Computed values

1. In4Br3Cl [Cm, #8]: PBEsol longitudinal speed of sound in a polycrystal 2.545 km/s, transverse speed of sound in a polycrystal 1.333 km/s, elastic Debye temperature 143.4 K
2. strontium zinc oxide (Sr3ZnO) [Pm-3m, #221]: r2SCAN density of states within about 0.2 eV of the Fermi level 0.869 states/eV per atom, Drude plasma energy (mean over directions) 3.112 eV, resistivity times mean free path, ρλ (mean over directions) 19.70 10⁻¹⁶ Ω m²
3. CaLaCuGa intermetallic [F-43m, #216]: vdW-DF-C09 formation energy -0.3 eV/atom
4. magnesium zinc selenide (Mg3ZnSe4) [Amm2, #38]: r2SCAN lowest optical phonon at the zone centre (negative if imaginary) 24.85 cm⁻¹, mean electronic relative permittivity 4.506, long-wavelength refractive index (mean over directions) 2.123
5. BaSb2O6 [P4/mmm, #123]: HSE06 volume 14 Å³/atom [experimental value: BaSb2O6 (P-31m): volume 15.59 Å³/atom (294 K, diffraction)]
6. TiSiO4 [Cmmm, #65]: PBEsol bulk modulus 256 GPa
7. cadmium arsenide (CdAs2) [I4_122, #98], -2.25% strain along [110], no Poisson relaxation: LDA lowest optical phonon at the zone centre (negative if imaginary) 47.26 cm⁻¹
8. RbBeAs [P-6m2]: PBEsol electron effective mass 0.24 m_e
9. KInW2O8 [P-3m1]: PET-OMat-S (machine-learned potential) volume 19 Å³/atom [experimental value: KInW2O8 (P-3c1): volume 17.56 Å³/atom (diffraction)]
10. Ga3Al2AsBi4 [Imm2, #44]: LDA (remark: doubtful: it includes the strain energy of another functional's geometry) formation energy 0.0 eV/atom
11. magnesium niobium oxide (Mg3Nb2O8) [C2/m, #12]: PBEsol electron effective mass 2.34 m_e
12. tantalum boride (TaB2) [Pmmn, #59]: r2SCAN density of states within about 0.2 eV of the Fermi level 0.448 states/eV per atom, Drude plasma energy (mean over directions) 4.720 eV, resistivity times mean free path, ρλ (mean over directions) 10.70 10⁻¹⁶ Ω m²
13. cobalt aluminum fluoride (CoAlF6) [R-3, #148]: r2SCAN (remark: doubtful: the run may have ended in a false, metastable or unconverged electronic or spin state) density of states within about 0.2 eV of the Fermi level 0.649 states/eV per atom, spin polarisation near the Fermi level -100 %
14. CdZn3Se3Te [R3m, #160]: r2SCAN+SOC (remark: doubtful: it includes the strain energy of another functional's geometry) formation energy -0.7 eV/atom
15. V [Im-3m], -0.75% uniaxial strain along [111]: r2SCAN lattice constant a 2.981 Å, density 6.387 g/cm³, mean distance to the nearest neighbour 2.563 Å, shortest distance from V to its first shell of neighbours 2.563 Å, longest distance from V to its first shell of neighbours 2.588 Å, mean transverse strain 0.349 % [experimental value: unstrained V (Im-3m): density 6 g/cm³ (298 K); unstrained V (bcc, Im-3m): a = 3.04 Å (298 K)]
16. La2Ir [P-3m1]: HSE06 (remark: without LO-TO splitting) highest zone-center phonon 141 cm-1